DFT results

compound	symmetry	case	method	calculated VBM–CBM gap [eV]	lab value
ThUAs2	R-3m	-	r²SCAN	0.00	-
CsYSe2	P63/mmc	-	HSE	2.74	-
rhombohedral TiVF$_{6}$	R-3, No. 148	-	HSE	1.02	-
cubic Sr$_{2}$CaTeO$_{6}$	Fm-3m, No. 225	-	HSE	5.32	Sr2CaTeO6 (monoclinic double perovskite, P21/c): band gap = 3.75 eV (ceramic, UV-vis diffuse reflectance)
cubic Cs$_{2}$Se	Fm-3m, No. 225	-	HSE	2.69	-
cubic Rb$_{2}$PbCl$_{6}$	Fm-3m, No. 225	start: r²SCAN	GW (G0W0@r²SCAN)	3.44	-
orthorhombic SbSeI	Pnma, No. 62	-	HSE	2.06	band gap = 1.61 eV (SbSI type)
orthorhombic Th$_{2}$BrCl$_{7}$	Imm2, No. 44	-	HSE	2.56	-